Calculated properties

Compound  Space group  Case  observed  Theory  Remark  Highest phonon wavenumber at q = 0 (without LO–TO splitting) [1/cm]
PSc  P6$_{3}$/mmc  -  -  MACE-MPA-0 (machine-learned potential)  without LO-TO splitting  358
GeSiS4  P-4m2  -  -  r²SCAN+rVV10  without LO-TO splitting  625
AgCl$_{6}$Li$_{5}$  C2/m  -  -  PET-OMAD-S+D3(BJ) (machine-learned potential)  without LO-TO splitting  415
As$_{2}$Pt  Pnnm  -  -  DFT-PBE  without LO-TO splitting  271
AlAs$_{2}$Ga$_{2}$Sb  Imm2  -2.25% strain applied along the [100] axis  -  DFT (LDA)  without LO-TO splitting  371
hexagonal BaSe$_{3}$Zr  P6$_{3}$/mmc  external pressure of 3 GPa  -  MACE-MPA-0 (machine-learned potential)  without LO-TO splitting  255
alpha-SnO  P4/nmm  +2% biaxial strain in the (001) plane  -  rVV10  without LO-TO splitting  396
SnS  -  sheet, on the lattice of SnSe  -  DFT-PBE  without LO-TO splitting  301
PtNi3Pd2Si2  Pm  -  -  SevenNet-l3i5 (machine-learned potential)  without LO-TO splitting  359
ordered Ge$_{0.75}$Si$_{0.25}$  P3m1  -  -  DFT-PBEsol  without LO-TO splitting  397
InAl2As2Sb  Imm2  -  -  PBE+D3(BJ)  without LO-TO splitting  348
Si$_{4}$TaTi$_{2}$Zr  Pmmm  -  -  PET-OMAD-S (machine-learned potential)  without LO-TO splitting  379
InGaSe2  -  sheet, +1.5% biaxial strain in its plane  -  PET-MAD-S 1.6+D3(BJ) (machine-learned potential)  without LO-TO splitting  265
InAlSb2  Pmn21  -  -  SevenNet-l3i5 (machine-learned potential)  without LO-TO splitting  262
F$_{6}$Li$_{2}$Sn  P$\bar{3}$1m  -0.5% strain applied along the [11$\bar{2}$0] axis  -  DFT (r2SCAN)  without LO-TO splitting  573
Hf3ZrN4  Pm-3m  -  -  DFT-PBEsol  without LO-TO splitting  538
ordered Cd$_{0.5}$Zn$_{0.5}$Se  P6$_{3}$mc  -  -  DFT (r2SCAN)  without LO-TO splitting  233
Te$_{2}$W  -  two-dimensional crystal, under an in-plane biaxial strain of -0.5%  -  PET-OMAD-S (machine-learned potential)  without LO-TO splitting  246
GaIn$_{2}$N$_{3}$  Imm2  -  -  PET-OMAD-S+D3(BJ) (machine-learned potential)  without LO-TO splitting  626
AuBiCuSn  P3m1  -  -  DFT-PBEsol  without LO-TO splitting  196
WC-type MoN  -  -  -  PET-MAD-S 1.6 (machine-learned potential)  without LO-TO splitting  392
ClK  -  -  highest zone-centre phonon 145.4 cm⁻¹  rSCAN  without LO-TO splitting  149
GeMgSeTe  P4/mmm  -  -  PET-OMAD-S (machine-learned potential)  without LO-TO splitting  253
CoRu₃GeSi₃  Pm  -  -  PET-OMat-S (machine-learned potential)  without LO-TO splitting  428